DFT results

| Formula | Symmetry | System | experiment | Functional | Remark | Result |
|---|---|---|---|---|---|---|
| ScBN2 | Pmm2, orthorhombic | - | - | rev-vdW-DF2 | - | density 3.407 g/cc; average distance from each atom to its closest neighbor 1.618 Å; unit-cell parameter a 2.769 Å; lattice parameter b 5.118 Å; unit-cell edge length c 5.762 Å; ⟨d_NN⟩ (Sc site, 3-fold coordination) 2.034 Å |
| ZrW5N6 | C2/m, monoclinic | - | - | r2SCAN | - | theoretical E_gap 0.00 eV |
| PbGeSi2O8 | C2, monoclinic | - | - | SevenNet-0 (machine-learned potential) | - | cell volume per atom 16.1 Å³ per atom |
| ZrCr2MoN4 | P3m1, trigonal | ordered P3m1 structure with 12% unlike-atom pairs | - | LDA | not the ground state | DOS within ~0.4 eV of E_F 0.582 states/eV per atom; maximum atom-resolved spin moment 0.000 μB |
| AlB6N6P | Fmm2, orthorhombic | - | - | PBE+D3(BJ) | - | DOS within ~0.4 eV of E_F 0.055 states/eV per atom |
| rutile (TiO2) | - | +5.4% shear deformation between [110] and [001] | unstrained TiO2 (anatase, I41/amd): hole mass 0.8 m_e | GFN1-xTB (tight binding) | - | hole conductivity effective mass (directional harmonic mean) 0.860 m₀; elastic strain energy 8.694 meV atom⁻¹; shear stress σ_s 5.596 GPa |
| SnSi4Ge11 | Pm, monoclinic | (010) in-plane biaxial strain of +1% | - | MACE-MPA-0 (machine-learned potential) | - | elastic strain energy 2.132 meV atom⁻¹; average in-plane stress (σ_xx + σ_yy)/2 (tensile > 0) 1.446 GPa |
| TiNbRu2 | P4/mmm, tetragonal | - | - | PBEsol | - | DOS within ~0.2 eV of E_F 0.753 states/eV per atom; average v_F 3.534 10⁵ m/s; arithmetic mean of the Voigt and Reuss shear moduli 92.43 GPa; Hill Young's modulus E_H 246.4 GPa; C11 385.3 GPa; C12 159.8 GPa |
| rock-salt AgBr | - | - | band gap 2.68 eV (NaCl structure, indirect, at low temperature) | HSE06 | - | theoretical E_gap 2.02 eV |
| Ni2In2Bi | P3m1, trigonal | - | - | revPBE | - | DOS within ~0.2 eV of E_F 0.550 states/eV per atom |
| corundum-type Mn2O3 | - | - | - | PBE | not the ground state; doubtful: it includes the strain energy of another functional's geometry | relative energy E_rel (reference: Ia-3 structure) 82.06 meV atom⁻¹ |
| B5AlSb6 | P3m1, trigonal | - | - | PBEsol | - | lowest zone-centre optic mode frequency (negative when imaginary) 37.11 cm⁻¹ |
| SrPbHf2O6 | Amm2, orthorhombic | -1.6% uniaxial deformation along [010] | - | r²SCAN+rVV10 | - | theoretical E_gap 3.91 eV |
| AgSbCl2I2 | P3m1, trigonal | - | - | PBE+D3(BJ) | - | DOS within ~0.2 eV of E_F 0.512 states/eV per atom |
| hedenbergite (CaFeSi2O6) | - | (100) in-plane biaxial strain of -1% | unstrained CaFeSi2O6 (C2/c): volume 11.27 Å³/atom (297 K, diffraction) | PBEsol | - | cell volume per atom 10.9 Å³ per atom |
| cubic PbZrO3 | - | optimized from Pm-3m input geometry | a = 4.16 Å (cubic perovskite, paraelectric, 523 K), density 7.9826 g/cm³ (cubic perovskite, 520 K, X-ray density from lattice constant) | PBE | - | unit-cell parameter a 4.177 Å; density 7.893 g/cc; average distance from each atom to its closest neighbor 2.262 Å; minimum Pb–neighbor distance d_min 2.954 Å |
| PtNi3Cu2Al4 | P3m1, trigonal | - | - | PBEsol | - | DOS within ~0.2 eV of E_F 0.512 states/eV per atom |
| NaNbSe2 | P63/mmc, hexagonal | - | - | PET-OMat-S (machine-learned potential) | - | compression modulus 66 GPa |
| GaB4P5 | Cm, monoclinic | - | - | PET-OMat-S (machine-learned potential) | without LO-TO splitting | highest optical phonon frequency at Γ 745 cm⁻¹ |
| Sr2MgWO6 | I4/m, tetragonal | -0.8% uniaxial deformation along [001] | - | PBEsol | - | cell volume per atom 12.3 Å³ per atom |
| tetragonal Ruddlesden-Popper Sr3Hf2O7 | I4/mmm | - | - | PBE | - | hole conductivity effective mass (directional harmonic mean) 1.394 m₀ |
| ScKH2F2 | R3m, rhombohedral | - | - | vdW-DF-cx | doubtful | hole conductivity effective mass (directional harmonic mean) 3.528 m₀ |
| RbFeSi3O8 | C2, monoclinic | - | - | PBE+U | - | net magnetization 0.00 μB/atom |
| PF5 | P63/mmc | - | - | rev-vdW-DF2 | - | effective mass of electrons 0.72 m₀ |
| LiBiI4 | Imma, orthorhombic | - | - | PET-OMat-S (machine-learned potential) | - | cell volume per atom 40.8 Å³ per atom |
| Ge3SiO8 | R-3, rhombohedral | +1.6% uniaxial deformation along [1-100] | - | PBE+D3(BJ) | - | hole conductivity effective mass (directional harmonic mean) 0.837 m₀ |
| cubic Cs3Sb | Fm-3m | at 2 GPa | - | PBE | - | hole conductivity effective mass (directional harmonic mean) 0.544 m₀ |
| LaYNb2O8 | C2 | -1% uniaxial strain along [010] | - | PBE | - | longest La–X distance (X = first-shell neighbor) 2.511 Å; mean transverse normal strain 0.174 % |
| FeNiB2 | Amm2, orthorhombic | +2% uniaxial deformation along [010] | - | AM05 | - | net magnetization 0.23 μB/atom |
| calcite-type VBO3 | - | (0001) in-plane biaxial strain of -2.4% | - | PBEsol | - | DOS within ~0.2 eV of E_F 0.386 states/eV per atom; spin polarisation of the electronic states near the Fermi level 100 %; maximum atom-resolved spin moment 1.533 μB; average in-plane stress (σ_xx + σ_yy)/2 (tensile > 0) -10.37 GPa |
| CsCl-type TlCl | - | - | a = 3.842 Å (cubic, 298 K, asymmetric X-ray film method), density 7 g/cm³ (288 to 298 K) | PBEsol | - | unit-cell parameter a 3.766 Å; density 7.454 g/cc; average distance from each atom to its closest neighbor 3.262 Å |
| LaNiAl | P-62m | on the lattice of LaNiZn | - | PBEsol | - | DOS within ~0.2 eV of E_F 0.833 states/eV per atom |